Simulation summary

Cs2Li2SSe in P4mm, no. 99 was studied in PET-OMat-S (machine-learned potential), where its volume per atom equals 28.5 Å3/atom.

In5N3P2 in R-3m, no. 166 was studied in r2SCAN, where its volume per atom equals 15.7 Å3/atom.

Within PBEsol, MnGa2Al6 in P-62m, no. 189 is found to have a volume per atom of 15.5 Å3/atom.

RbKPdBr4 in Pmmm, no. 47 was studied in PBEsol, where its volume per atom equals 34.7 Å3/atom.

TiNbRu4Al2 in Pmm2, no. 25 was studied in GAM, where its volume per atom equals 14.7 Å3/atom.

ZnCdBr4 in P2221, no. 17 was studied in PBEsol, where its volume per atom equals 31.9 Å3/atom.

Within PBEsol, SrIrRhO6 in P312, no. 149 is found to have a volume per atom of 13.6 Å3/atom.

Within r2SCAN+D3(BJ)-ATM, BaCu2GeS4 in P3121, no. 152 (at 3 GPa) is found to have a volume per atom of 20.5 Å3/atom. As measured, BaCu2GeS4 (P31) at ambient pressure has a volume of 21.65 Å³/atom (diffraction).